DFT results

crystal & space group & case & experiment & method & remark & atomic volume [Å3/atom] \\
\hline
ordered BaTi$_{0.5}$Zr$_{0.5}$O$_3$ & P4/mmm, no. 123 & - & - & DFT (PBEsol) & - & 14 \\
GaBP2 & P-3m1 & - & - & PET-OMat-S (machine-learned potential) & doubtful: it relaxed to a cell whose proportions differ from the given one's by over 8% & 15 \\
In$_2$PSbSr & P6$_3$mc, no. 186 & +1.5% uniaxial strain along [0001] & - & PET-MAD-S 1.6 (machine-learned potential) & - & 30 \\
B$_2$FeNi & Amm2, no. 38 & +2.4% biaxial strain in the (001) plane & - & MACE-MPA-0 (machine-learned potential) & - & 8 \\
SeSnTe$_4$Zn$_4$ & P4mm, no. 99 & - & - & rev-vdW-DF2 & - & 27 \\
Sn3Ge3N8 & P-6 & -3% biaxial strain in the (0001) plane & - & DFT (PBEsol) & - & 13 \\
Nb & - & - & volume = 18.56 Å³/atom (diffraction) & GFN1-xTB (tight binding) & - & 19 \\
AsGa & - & - & volume = 22.59 Å³/atom (diffraction) & DFT (PBE) & - & 24 \\
Al$_3$GaN$_6$Sc$_2$ & Cm, no. 8 & - & - & MACE-MPA-0 (machine-learned potential) & - & 12 \\
Cu2InAlO4 & P-3m1 & - & - & DFT (PBE) & - & 12 \\
Ag$_3$NO$_4$ & P-43n, no. 218 & - & - & DFT (PBEsol) & - & 12 \\
O$_4$TaV & Cmc2$_1$, no. 36 & - & - & PET-OMat-S (machine-learned potential) & - & 13 \\